Simulation summary

Compound	Symmetry	System	Functional	Remark	Result	experiment
TaPt₃S₈	-	2D sheet	DFT-PBE	-	E_form -0.45 eV/atom	-
MgBC	P-6m2	Cl substituting for B, 8.33% Cl	RPBE	-	average DOS within approximately ±0.4 eV of the Fermi level 0.147 states/eV per atom	-
Sn3Ge4Si3	Cm	Al substituting for Si (site 2 of 3), 1 in 9	DFT (r2SCAN)	doubtful: the k-mesh, or the interpolation on it, may be too coarse	substitutional energy 0.16 eV	-
HgZrS₃(112̄0)	R3̄c, no. 167	13.2 Å thick film	DFT-PBEsol	-	nearest-neighbor distance averaged over all atoms 2.417 Å; slab thickness between the outermost nuclei 12.49 Å; shortest nearest-neighbor distance 2.357 Å	-
WMoGe2Si2	P4mm	-	PET-OMat-S (machine-learned potential)	-	G_Hill 139.8 GPa; isotropic Young's modulus in the Voigt–Reuss–Hill (VRH) scheme 333.9 GPa; elastic constant C11 327.5 GPa; elastic constant C12 124.9 GPa; elastic constant C13 84.75 GPa; elastic constant C33 392.9 GPa	-
Co₈AsP₃	Pm, no. 6	-	PET-OMat-S (machine-learned potential)	-	G_Hill 68.53 GPa; isotropic Young's modulus in the Voigt–Reuss–Hill (VRH) scheme 183.6 GPa; frequency of the highest optical mode at Γ in the computed cell 455.0 1/cm; ΔH_mix relative to Co₂P (Pnma) and Co₂As (Pnma) 1.526 meV per atom	-
Cs₂GeCS(112̄0)	P6̄m2, no. 187	5.3 Å thick film	DFT-PBEsol	-	theoretical band-gap energy 0.00 eV	-
Ti₂HfCN₂	Imm2, no. 44	-	RPBE	doubtful: it includes the strain energy of another functional's geometry	E_form -1.46 eV/atom	-
W₂MoS₃Se₃	-	2D sheet	hybrid DFT (HSE06)	doubtful	IP 5.70 eV	-
rock-salt NaI(110)	-	4.5 Å thick film	DFT-PBEsol	-	specific surface energy 0.19 J m-2	-
hexagonal delafossite CuScO₂(112̄0)	-	4.8 Å thick film	DFT-PBEsol	-	nearest-neighbor distance averaged over all atoms 1.871 Å; slab thickness between the outermost nuclei 3.072 Å; shortest nearest-neighbor distance 1.814 Å	-
ScInN₂(110)	P4/mmm, no. 123	9.1 Å thick film	DFT-PBEsol	-	specific surface energy 1.04 J m-2	-
Co₂ZrSi₂	I4/mmm, no. 139	Sb_{Si} center, 1 out of 10	DFT-PBE	doubtful: it includes the strain energy of another functional's geometry	substitutional energy 2.12 eV	-
Al₂AsP(112̄0)	P3m1, no. 156	7.8 Å thick film	DFT (LDA)	-	nearest-neighbor distance averaged over all atoms 2.353 Å; slab thickness between the outermost nuclei 6.464 Å; shortest nearest-neighbor distance 2.290 Å	-
Cd4TeSe2S	P-42m	-	DFT-PBEsol	-	E_form -0.52 eV/atom	-
Ni₂CuAl	Pmm2, no. 25	-	DFT-PBEsol	-	E_form -0.27 eV/atom	Ni2CuAl (alloy, Pm-3m): formation enthalpy = -155.6 kJ/mol (high-temperature direct reaction calorimetry)